First-principles data

## AlB2 (space group P6/mmm), -4.5% biaxial strain in the (0001) plane
PBEsol results
lattice constant a: 2.866 Å
lattice constant c: 3.287 Å
density: 3.451 g/cm³
mean distance to the nearest neighbour: 1.881 Å
shortest distance from Al to its first shell of neighbours: 2.332 Å
longest distance from Al to its first shell of neighbours: 2.332 Å
experimental value: unstrained AlB2 (P6/mmm): density 3.16 g/cm³; unstrained AlB2 (hexagonal, P6/mmm): a = 3.005, c = 3.25 Å

## anduoite (As2Ru), -0.75% [010] uniaxial strain
PBEsol results
lattice constant a: 5.446 Å
lattice constant b: 6.125 Å
lattice constant c: 2.967 Å
density: 8.419 g/cm³
mean distance to the nearest neighbour: 2.424 Å
shortest distance from Ru to its first shell of neighbours: 2.424 Å
experimental value: As2Ru (Pnnm): a = 5.41, b = 6.17 Å (on the paper's own axes); unstrained As2Ru (marcasite, Pnnm): density 8.25 g/cm³ (from X-ray cell)